Calculated properties

PW91 run on Bi1 Fe1 O6 Pb2 [Fm-3m], pressure: 5 GPa (remark: not the ground state) finished: average volume per atom = 14 Å^3/atom
MACE-MPA-0 (machine-learned potential) run on Pb1 Se6 Sn1 Sr1 Ti1 [F-43m] finished: average volume per atom = 27 Å^3/atom
DFT (r2SCAN) run on B1 La1 Pt3 [Pm-3m], pressure: 4 GPa finished: average volume per atom = 17 Å^3/atom
DFT (PBEsol) run on CaMg2Bi2 [P-3m1] finished: average volume per atom = 29 Å^3/atom [measured: volume 29.57 Å³/atom (173 K, diffraction)]
PBE+D3(BJ) run on Hf1 S6 Sn2 [C2/m], pressure: 4.5 GPa finished: average volume per atom = 20 Å^3/atom
DFT (r2SCAN) run on ordered Hf0.25Zr0.75O2 [C2/m] finished: average volume per atom = 13 Å^3/atom
DFT (PBE) run on Al1 N1, pressure: 3 GPa finished: average volume per atom = 11 Å^3/atom [measured: Al1 N1 (P63mc) at ambient pressure: volume 10.43 Å³/atom (diffraction)]
PET-OMat-S (machine-learned potential) run on Ga2 N1 P1 [P3m1], uniaxial strain ε = +1.5% along [11-20] finished: average volume per atom = 16 Å^3/atom
MACE-MPA-0 (machine-learned potential) run on Al9 Nb1 Ta1 Ti1 [Fmm2] finished: average volume per atom = 15 Å^3/atom
DFT (PBE) run on Hf1 Si1 Ta1 [Ima2] finished: average volume per atom = 17 Å^3/atom
DFT-LDA run on Mo1 S1 Se1 [P-6m2], pressure: 1 GPa finished: average volume per atom = 18 Å^3/atom
AM05 run on Sc2InAlN4 [Cm], at 10 GPa finished: average volume per atom = 10 Å^3/atom